DFT results

RhCsS$_2$ in R-3m by DFT-r2SCAN → mean atomic volume 22 Å³/atom
fcc gold by DFT-PBEsol → mean atomic volume 17 Å³/atom [measured: volume 16.96 Å³/atom (diffraction)]
CuPt-ordered Ga2AsSb in R3m by SG4 → mean atomic volume 26 Å³/atom
AlGa$_2$InP$_4$ in P-42m, (001)-plane biaxial strain: +0.5% by GFN1-xTB (tight binding) → mean atomic volume 23 Å³/atom
AgScSe$_2$ in P2/m by DFT-r2SCAN → mean atomic volume 24 Å³/atom
Zn$_8$SeTe$_7$ in P3m1 by DFT-HSE06 → mean atomic volume 28 Å³/atom
CdAuNi$_2$ in P4/mmm, -0.5% uniaxial strain parallel to [100] by DFT-r2SCAN → mean atomic volume 14 Å³/atom
BaSb2As2O11 in R-3m by MS0 → mean atomic volume 16 Å³/atom
Ti$_3$Ta in I4/mmm by DFT (LDA) → mean atomic volume 16 Å³/atom
Ta2ZnAl in Amm2, +1% biaxial strain in the (001) plane by r2SCAN+SOC → mean atomic volume 16 Å³/atom
BaB$_2$SiTe$_6$ in P1 by DFT-r2SCAN → mean atomic volume 30 Å³/atom
Sn$_2$ZrS$_2$Se$_4$ in P3m1, -2.4% uniaxial strain parallel to [0001] by DFT (LDA) → mean atomic volume 23 Å³/atom
Zn$_2$MgSe$_2$Te in Cm by WC → mean atomic volume 26 Å³/atom
Zr2GeSnO8 in I-4 by PET-MAD-S 1.6 (machine-learned potential) → mean atomic volume 11 Å³/atom
NiHf$_6$Sb$_2$ in P-62m by DFT-r2SCAN → mean atomic volume 20 Å³/atom
Al$_3$NP$_2$ in P6$_3$mc, at 2.5 gigapascals by PET-OMAD-S (machine-learned potential) → mean atomic volume 16 Å³/atom
AgTiZr in P4/nmm by vdW-DF2 → mean atomic volume 20 Å³/atom
InHg$_2$CsSe$_4$ in I222 by r2SCAN+rVV10 → mean atomic volume 33 Å³/atom
fluorite-type LaH2 in Fm-3m, +2% biaxial strain in the (110) plane by DFT (LDA) → mean atomic volume 15 Å³/atom [measured: unstrained LaH2 (Fm-3m): volume 15.17 Å³/atom (diffraction)]
Al$_2$In$_2$PAs$_3$ in P3m1, (10-10)-plane biaxial strain: +1.2% by DFT-HSE06 → mean atomic volume 25 Å³/atom
Ti$_2$SiGe in P2/m by OFR2 → mean atomic volume 15 Å³/atom
Cu3Ga2 in C2/m by DFT-r2SCAN → mean atomic volume 13 Å³/atom
CsKWO2F4 in Cm, -1.5% biaxial strain in the (001) plane by DFT-r2SCAN → mean atomic volume 18 Å³/atom
AuV$_8$ in I4/mmm, (001)-plane biaxial strain: +2% by PET-OMat-S (machine-learned potential) → mean atomic volume 14 Å³/atom
TiAg2Zn in I4/mmm by r2SCAN-L → mean atomic volume 16 Å³/atom
Sr$_6$As$_3$I$_2$Cl in C2/m by MACE-MPA-0 (machine-learned potential) → mean atomic volume 35 Å³/atom
Ti3Pd in Pm-3n by EAM (force field) → mean atomic volume 18 Å³/atom
WHfAg$_2$O$_6$ in R-3 by DFT-r2SCAN → mean atomic volume 12 Å³/atom
CuNi$_2$Hf in I4/mmm by MACE-MPA-0 (machine-learned potential) → mean atomic volume 13 Å³/atom
SnGe$_6$Si in R3m by GFN1-xTB (tight binding) → mean atomic volume 25 Å³/atom
PbInSb in P6$_3$mc by DFT-HSE06 → mean atomic volume 32 Å³/atom
Sn$_3$Ge$_2$ in Imm2 by GFN1-xTB (tight binding) → mean atomic volume 29 Å³/atom